InGaBi2 [P4/mmm, #123], +4.5% biaxial strain in the (001) plane by DFT (PBE) -> lattice strain perpendicular to the (001) planes -4.156 %
GeSSe, isolated sheet, on the lattice of SnSSe by DFT (PBE) (remark: doubtful) -> ionization energy 6.74 eV
ZrV6N7 [R-3, #148] by PET-OMat-S (machine-learned potential) -> E_f -1.12 eV atom⁻¹
Ge4C [Imma, #74] by DFT-LDA -> volume per atom 18.4 Å^3/atom
rocksalt CdO by PBE+D3(BJ) -> density of states N(E) averaged over approximately EF ± 0.2 eV 0.043 states/eV per atom, Voigt–Reuss–Hill shear modulus 47.37 GPa, E_VRH 127.3 GPa, ΔE relative to the ZB phase -71.73 meV per atom, Voigt-Reuss-Hill Poisson ratio ν_VRH 0.344, longitudinal sound velocity vl (polycrystalline) 4.982 km/s
ScGaN2 [Fd-3m, #227] by PET-OMAD-S (machine-learned potential) -> volume per atom 10.3 Å^3/atom
cubic BP by DFT-LDA -> volume per atom 11.5 Å^3/atom; vs experimental value: volume = 11.68 Å³/atom (diffraction)
NaLiTe2 [P6_3/mmc, #194], +1.5% biaxial strain in the (0001) plane, other dimensions held by DFT (PBEsol) (remark: doubtful: the gap is so narrow that the bands may be crossed or inverted) -> calculated direct band gap 0.233 eV
hexagonal Ni2In [P6_3/mmc, #194], at 4 GPa by r2SCAN meta-GGA -> volume per atom 13.3 Å^3/atom; vs experimental value: Ni2In (P63/mmc) at ambient pressure: volume = 13.56 Å³/atom (diffraction)
Ca2ScTaO6 [P4/mmm, #123] by SevenNet-0 (machine-learned potential) -> E_f -3.10 eV atom⁻¹
In4GaAlAs6 [P3m1, #156], +1.6% biaxial strain in the (0001) plane by DFT-LDA -> lattice strain perpendicular to the (0001) planes -1.000 %
CuAlC2O6 [R-3, #148], +0.75% biaxial strain in the (0001) plane by DFT (PBEsol) (remark: without LO-TO splitting) -> ω_max(Γ) 1407 cm⁻¹
HfZr2TiO8 [Pm, #6], +3.6% uniaxial strain along [100] by DFT (PBEsol) -> lattice parameter a 6.574 Å, unit cell dimension b 3.958 Å, unit-cell parameter c 9.122 Å, volumetric mass density 3.756 g/cm^3, avg. NN distance rNN 1.940 Å, shortest bond length from Zr to its first coordination sphere 1.949 Å
PbZrO3 [P4mm, #99], +3.6% biaxial strain in the (100) plane by rVV10 (remark: doubtful) -> harmonic average of the effective mass of holes over crystal directions 0.617 mₑ
beta-SrSi2 by DFT (PBEsol) -> volume per atom 22.1 Å^3/atom; vs experimental value: volume = 22.63 Å³/atom (diffraction)
Sn2Ge5Si [P3m1, #156] by MACE-MPA-0 (machine-learned potential) -> volume per atom 25.8 Å^3/atom
ZrSi7C4Ge4 [P3m1, #156] by rev-vdW-DF2 -> E_f 0.12 eV atom⁻¹
Fe4N [P-43m, #215] by PET-OMat-S (machine-learned potential) -> E_f 0.21 eV atom⁻¹; vs experimental value: formation enthalpy = -11.1 kJ/mol (cubic, 298 K)
KCuVN2 [P-4m2] by DFT (PBE) (remark: doubtful: it includes the strain energy of another functional's geometry) -> E_f -0.21 eV atom⁻¹
CsKCl2 [Cmcm, #63] by HSE06 hybrid DFT -> calculated bandgap 5.73 eV
SnS2 [Fd-3m, #227], -0.5% biaxial strain in the (001) plane by CHGNet 0.3.0 (machine-learned potential) -> volume per atom 24.8 Å^3/atom
YSiGeNbO8 [I-4m2, #119] by r2SCAN meta-GGA -> calculated bandgap 3.27 eV
Zr2Ti3N5 [C2/m, #12], -2.4% uniaxial strain along [001] by DFT (PBE) -> density of states N(E) averaged over approximately EF ± 0.2 eV 0.411 states/eV per atom, elastic strain energy 6.708 meV per atom, uniaxial stress σ (positive in tension) -8.154 GPa
2H-GaP, -1.5% biaxial strain in the (0001) plane by GW (G0W0@PBE) -> calculated direct band gap 2.294 eV; vs experimental value: GaP (P63mc): band gap = 2.19 eV (nanostructure, film, 10 K, photoluminescence excitation)